Simulation summary

Calculations on hexagonal NbSSe (P6$_{3}$mc, #186) with PBE+D3(BJ) yield an atomic volume of 20 Å³/atom.

Calculations on thortveitite-type Cd$_{2}$V$_{2}$O$_{7}$ with LDA yield an atomic volume of 13 Å³/atom. In the lab, Cd2V2O7 (P-1) shows a volume of 12.79 Å³/atom (296 K, diffraction).

With MACE-MPA-0 (machine-learned potential), we obtain for Mo3TlTe3 (P63/m) an atomic volume of 27 Å³/atom. Experiment gives Mo3TlTe3 (P63/m) a volume of 25.20 Å³/atom (diffraction).

With PBEsol, we obtain for monoclinic Ga$_{2}$AlIn$_{3}$P$_{4}$As$_{2}$ (Cm, #8) an atomic volume of 24 Å³/atom.

Calculations on hexagonal AlGa$_{2}$B$_{3}$N$_{3}$As$_{3}$ (P$\bar{6}$2m, #189) with optB88-vdW yield an atomic volume of 17 Å³/atom.

With rigid-ion Morse (force field), we obtain for normal spinel Mg$_{2}$SnO$_{4}$ an atomic volume of 12 Å³/atom.

With PET-MAD-S 1.6 (machine-learned potential), we obtain for Zn2SeS (P3m1) an atomic volume of 21 Å³/atom.

Calculations on monoclinic HfTiGe$_{2}$O$_{8}$ (Pm, #6) with PBEsol yield an atomic volume of 17 Å³/atom.

Calculations on clausthalite (PbSe) with TPSS yield an atomic volume of 30 Å³/atom. Measurements on PbSe (Fm-3m) find a volume of 28.71 Å³/atom (diffraction).

With PBEsol, we obtain for tetragonal Ge$_{2}$ZrTiO$_{6}$ (I4mm, #107) an atomic volume of 13 Å³/atom.

With PBEsol, we obtain for monoclinic TiNb$_{2}$TaAl$_{8}$ (Cm, #8) an atomic volume of 16 Å³/atom.

Calculations on Zn4TeSe3 (P-43m) with PBEsol yield an atomic volume of 24 Å³/atom.